ZrPtSi (space group F-43m) by GGA-PBEsol => constant-volume pressure rise per kelvin at 300 K from DFT-PBEsol 3.21 MPa/K, absolute value of the thermal pressure coefficient at 300 K (PBEsol) 3.21 MPa/K
LiGeBr3 (space group P63, #173) by r2SCAN+rVV10 => maximum electromechanical coupling coefficient k_t² 30.1 %, maximum longitudinal piezoelectric coefficient d_33 35.1 pC/N, highest longitudinal piezoelectric stress constant 1.01 C/m², max. clamped-film piezoelectric constant e31,f 0.28 C/m², g_33,max 250.0 mV m/N, maximum energy harvesting figure of merit e31,f²/ε 0.6 GPa
GeCl2 (space group R-3) by r2SCAN+rVV10 => net magnetization 0.00 μB per atom
GaPN2 (space group Pc, #7) by DD-RSH-CAM with spin-orbit coupling => calculated band-gap energy 3.81 eV
Y2O2S (space group P63/mmc, #194), temperature: 300 by r²SCAN => r2SCAN Boltzmann-transport lattice thermal conductivity κ_l along the best-conducting direction at 300 K 17.23 W/(m·K), Tr(κ_L)/3 of the isotopically pure material at 300 K (BTE, r2SCAN functional) 15.43 W/(m·K), r2SCAN BTE 4ph share of heat-carrying phonon scattering at T = 300 K 3 %, Λ at κ_cum/κ_L = 0.5 (r2SCAN phonon BTE, 300 K) 46.0 nm
Sn2I3Br (space group Pmn21, #31) by r2SCAN+rVV10 => net magnetization 0.00 μB per atom
C49 ZrSi2 by r2SCAN+rVV10 => volume per atom 16.6 Å3/atom [experimental value: volume 16.79 Å³/atom (diffraction)]
6R-TaS2 (space group R3m, #160), without spin polarization by r2SCAN+rVV10 => density 7.02 g/cm3, E_coh per atom 6.03 eV per atom, total density of states (TDOS) at E_F 0.536 per eV per atom [experimental value: TaS2 (hexagonal, P63/mmc): density 6.86 g/cm³; TaS2 (phase not stated): cohesive energy 5.87 eV per atom]